- HfSeTe (I212121): DFT-PBEsol median energy of optical transitions 3.688 eV
- Co3Nb2Si Laves phase: DFT (r2SCAN) single-crystal elastic constant C44 96.10 GPa, ν_VRH 0.281, speed of sound (longitudinal, polycrystalline) 6.983 km/s, polycrystalline shear wave velocity 3.851 km/s, Debye temperature from elastic constants 549.5 K
- LiCaSeF (P4/nmm): DFT (r2SCAN) V/N 17 Å³ per atom
- Ba2VO3H (Immm): DFT-PBEsol (remark: doubtful: it relaxed to a cell whose proportions differ from the given one's by over 8%) polycrystalline shear wave velocity 2.926 km/s, Debye temperature from elastic constants 399.1 K
- HfCrNaTe4 (Cm), spins alternating (001) planes: DFT-PBEsol net magnetic moment μ 0.0 μB per atom
- AuAgFe4Y6 (I4/mmm): GAM (remark: doubtful) heat of formation 0.1 eV atom⁻¹
- bismuth niobate (BiNbO4) (C2/c): mBJ calculated E_gap 3.2 eV [experiment: BiNbO4 (phase not stated): band gap = 3.5 eV]
- MnCo2Al (Fm-3m), +1.6% biaxial strain in the (110) plane, other dimensions held: DFT-PBEsol net magnetic moment μ 1.0 μB per atom [experiment: unstrained MnCo2Al (Fm-3m): saturation moment per atom = 1.01 μB (bulk)]
- In3GaTeS3 (Pm), -0.5% biaxial strain in the (001) plane: DFT (r2SCAN) strain energy 0.262 meV per atom, average in-plane normal stress (+ tensile, − compressive) -0.243 GPa
- C20H28Br2O4 (P21/c), at 4 GPa: HSE06+D3 V/N 8 Å³ per atom [experiment: C20H28Br2O4 (P21/c) at ambient pressure: volume = 9.72 Å³/atom (100 K, diffraction)]
- SnIn2SrO6 (R-3), -0.5% biaxial strain in the (0001) plane: hybrid DFT (HSE06) a 5.502 Å, c-axis lattice parameter 17.70 Å, mass per unit volume 5.710 g/cm^3, average nearest-neighbour interatomic distance 2.138 Å, shortest Sr–neighbor distance in the first coordination shell 2.557 Å, largest Sr–ligand distance in the first coordination shell 2.557 Å
- BiCoY6Sb (P-6): DFT (r2SCAN) a 8.312 Å, c-axis lattice parameter 4.118 Å, mass per unit volume 6.220 g/cm^3, average nearest-neighbour interatomic distance 3.059 Å, shortest Sb–neighbor distance in the first coordination shell 3.236 Å, largest Sb–ligand distance in the first coordination shell 3.264 Å
- RuLaC2 (Cmcm), +1.5% shear strain between [001] and [100]: DFT (r2SCAN) D(E) averaged from about 0.2 eV below to about 0.2 eV above E_F 0.515 states/eV per atom, strain energy 1.142 meV per atom, τ_shear 1.725 GPa
- SrSiCl6 (Fm-3m): hybrid DFT (HSE06) calculated minimum vertical band gap 4.084 eV
- ordered Ta0.5Nb0.5Co2 (P-3m1): DFT (r2SCAN) B_0 180 GPa
- BiZnAg (C2/m), +2.4% biaxial strain in the (010) plane, other dimensions held: DFT-PBEsol D(E) averaged from about 0.2 eV below to about 0.2 eV above E_F 0.231 states/eV per atom, strain energy 9.605 meV per atom, average in-plane normal stress (+ tensile, − compressive) 2.737 GPa
- SnSiAs2 (I-42d): PET-OMAD-S (machine-learned potential) heat of formation 0.1 eV atom⁻¹
- ordered Sn0.5Ge0.5Sc2Te4 (R3m): PET-MAD-S 1.6 (machine-learned potential) (remark: without LO-TO splitting) highest-frequency Γ mode without LO–TO splitting 236 cm-1
- In8Ga3 (C2/m): PET-OMAD-S (machine-learned potential) (remark: doubtful: it relaxed to a cell whose proportions differ from the given one's by over 8%) heat of formation 0.0 eV atom⁻¹
- WFe2Ni (P4/mmm), +1.6% biaxial strain in the (001) plane: PBEsol+SOC D(E) averaged from about 0.2 eV below to about 0.2 eV above E_F 0.948 states/eV per atom, maximum site-projected spin moment 0.974 μB, maximum absolute m_orb over all atomic sites 0.034 μB
- TiCo8 (I4/mmm), -2.4% uniaxial strain along [001], other dimensions held: DFT-PBEsol D(E) averaged from about 0.2 eV below to about 0.2 eV above E_F 1.131 states/eV per atom, spin polarisation in the vicinity of the Fermi level -58.37 %, maximum site-projected spin moment 1.346 μB, uniaxial stress (tension positive) -7.787 GPa
- CuMg7O8 (R-3m), at 10 GPa: PBEsol+DMFT maximum long-time d-shell magnetic moment in the paramagnetic phase 0.920 μB, maximum short-time (τ = 0) d-shell moment 0.960 μB
- ordered NbSSe0.5Te0.5, isolated sheet: WC+SOC D(E) averaged from about 0.2 eV below to about 0.2 eV above E_F 0.814 states/eV per atom
- SnZnCu2Se2Te2 (P1), P1 order with 50% unlike pairs: PET-OMat-S (machine-learned potential) polycrystalline shear wave velocity 1.701 km/s, Debye temperature from elastic constants 190.4 K